Mo3Se2S4, sheet | r²SCAN+rVV10 | calculated bandgap: 1.7 eV
Li2ZrF6 in P-31m | PBEsol | atomic volume: 11 Å³ per atom; vs experimental value: volume = 11.12 Å³/atom (diffraction)
MgSiN2 in R3m | HSE06@PBE | calculated bandgap: 3.0 eV; vs experimental value: MgSiN2 (Pna21): band gap = 5.6 eV (X-ray emission and absorption)
AsKSn(101̄0) in P6₃mc, no. 186, film thickness 3.6 Å | r²SCAN | VBM depth below vacuum: 4.4 eV
Ca₄S₃Se in Pm3̄m, no. 221 | LDA (remark: doubtful: it includes the strain energy of another functional's geometry) | E_mix (ref. CaS and CaSe, both Fm3̄m): 12.72 meV per atom
cubic strontium titanium trioxide, vanadium atom occupying a Ti lattice site, V doping level: 25% | TPSS | net spin magnetisation per cell: 1 μ_B | largest local spin magnetic moment μ_spin: 0.697 μ_B
BaPtSi3 in I4mm, Sr substituting for Ba, 1 in 5 | r²SCAN | lattice parameter a: 4.411 Å | c-axis length: 10.01 Å | ⟨d_NN⟩ (dopant site, 17-fold coordination): 3.341 Å | ΔV_atom/V_atom: -1.236 %
O₂Ti₃ in R3̄c, no. 167 | r²SCAN | calculated bandgap: 0.0 eV
Cd₄Te₅Zn(112̄0) in R3m, no. 160, film thickness 6.8 Å | r²SCAN | calculated bandgap: 1.9 eV; vs experimental value: bulk Cd4Te5Zn (alloy, F-43m): band gap = 1.57 eV (300 K, optical transmission cut-on)
Cs2TiBrICl4 in I4mm, (100) surface, 14.8 Å film | PET-OMat-S (machine-learned potential) | surface energy per unit area: 0.1 J/m^2
chalcopyrite copper aluminum selenide | r²SCAN | isotropic shear modulus μ (Hill approximation): 31.52 GPa | E_VRH: 82.50 GPa | C11: 97.73 GPa | C12: 56.92 GPa | C13: 59.70 GPa | C33: 99.79 GPa
GaSb in I-4m2, (100) surface, 16.3 Å film | PBEsol | average distance from each atom to its closest neighbor: 2.798 Å | slab thickness d between the centres of the outermost atoms: 14.06 Å | minimum distance between any two atoms: 2.783 Å
Al₂F₁₀FeMn in C2/m, no. 12 | PBE | bulk modulus K: 96 GPa
B1 indium mononitride(001), film thickness 7.1 Å | PBE+D3 (remark: doubtful) | near-Fermi-level density of states (DOS, window half-width ≈ 0.2 eV): 0.149 states/eV per atom
GeSi₂(100) in C2/m, no. 12, hydrogen-terminated film, 11.8 Å thick | HSE06@PBE | calculated bandgap: 1.6 eV
AgF₂Li(110) in I4̄2d, no. 122, film thickness 5.5 Å | PBE | average distance from each atom to its closest neighbor: 1.901 Å | slab thickness d between the centres of the outermost atoms: 4.410 Å | minimum distance between any two atoms: 1.782 Å
WCu in P4/mmm, neutral Cu vacancy, 32-atom cell, Cu-rich | PBE | E_form: 2.0 eV
N₆NbTa₅ in Pmm2, no. 25, neutral V(N) (site 3 of 4), periodic cell with 24 atoms | r²SCAN | average outward movement of the atoms coordinating the defect site: 0.008 Å | max. displacement of host atoms: 0.027 Å
rubidium germanium trichloride (RbGeCl₃) in P2₁/m, no. 11, (100) surface plane, film thickness 21.9 Å | PBE | CBM depth below vacuum: 2.1 eV
zinc-blende InP in F-43m | HSE06@PBE | calculated direct gap E_g,dir: 1.076 eV; vs experimental value: band gap = 1.35 eV (300 K)
L12 Co₃Ta(111), film thickness 8.3 Å | MACE-MPA-0 (machine-learned potential) | surface energy per unit area: 2.5 J/m^2
Si₄TiZr(010) in Amm2, no. 38, film thickness 5.4 Å | PBEsol | vacuum work function: 4.4 eV
CdHgS₄Zn₂ in P3m1, no. 156, neutral V(Hg), periodic cell with 32 atoms | PBEsol | average outward movement of the atoms coordinating the defect site: -0.218 Å | max. displacement of host atoms: 0.254 Å
2H-stannic sulfide in P3̄m1, no. 164, two-dimensional crystal, 1-layer-thick film | PBE+D3 | CBM effective mass: 0.37 m_e